First-principles data

Q: What does HSE06 give for Zr2N2O (Cc, No. 9) (same cell size and shape as Ti2N2O)?
A: The calculated Eg is 3.3 eV.

Task: estimate the PBEsol result for Au2Ga2SbBi3 (Pm, No. 6).
Answer: calculated Eg 0.0 eV

Q: What does PBE give for HfWO4 (Pmn21, No. 31) (external pressure of 2 GPa)?
A: The calculated Eg is 0.0 eV.

Q: What does HSE06 give for Ca2TiPbO6 (Fm-3m, No. 225)?
A: The calculated Eg is 3.7 eV.

Task: estimate the HSE06@PBE result for sodium selenite (P321, No. 150) ((0001) in-plane biaxial strain of +1.5%).
Answer: calculated Eg 5.4 eV

When unstrained RuO2 (P42/mnm) is measured, the band gap is 0 eV (a metal, no gap).
Task: estimate the r²SCAN result for rutile ruthenium dioxide ((001) in-plane biaxial strain of +1.2%).
Answer: calculated Eg 0.0 eV

As measured, unstrained RbZn4As3 (P4/mmm) has a band gap of 0.58 eV (polycrystal, Arrhenius fit of intrinsic resistivity above 595 K).
Task: estimate the PBE result for RbZn4As3 (P4/mmm, No. 123) ((001) in-plane biaxial strain of -0.75%).
Answer: calculated Eg 0.0 eV

Q: What does PBE give for Hf2TiMoN4 (R3m, No. 160) ((11-20) in-plane biaxial strain of +1.5%)?
A: The calculated Eg is 0.0 eV.

Q: What does r²SCAN give for AsTaO4 (Cmmm, No. 65)?
A: The calculated Eg is 1.2 eV.

Measurements on Ba2Mn2Sb2O (P63/mmc) find a band gap of 0.59 eV (single crystal, transport gap).
Q: What does PBE give for Ba2Mn2Sb2O (P63/mmc)?
A: The calculated Eg is 0.0 eV.

Task: estimate the PBE result for MnBC (P-6m2).
Answer: calculated Eg 0.0 eV

Q: What does GW (G₀W₀@PBEsol) give for ordered Hf0.75Zr0.25O2 (P-4m2, No. 115)?
A: The calculated Eg is 6.1 eV.